DFT results

HSE06 run on Ir₄Ni₅ (100) surface (space group I4/mmm), 7.8 Å thick finished: net magnetization = 0.93 μ_B/atom
DD-r2SCANH run on SiO₂ (space group Ibam), Se atom occupying a Si lattice site (SeSi) (site 1 of 2), on 1 of 12 sublattice sites finished: calculated largest gap near EF = 7.543 eV, calculated energy separation between the highest filled and lowest empty states = 7.543 eV [expt.: undoped SiO2 (P3121): band gap 8.6 eV (XPS valence edge plus core-level electron energy loss onset)]
SevenNet-l3i5+D3(BJ) (machine-learned potential) run on PbO₂ (100) surface (space group I4/m), 11.2 Å thick finished: surface energy = 0.63 J m⁻²
PBEsol run on SrCuTaS4 (space group P21/m), (100) surface, 11.1 Å film finished: EA = 5.09 eV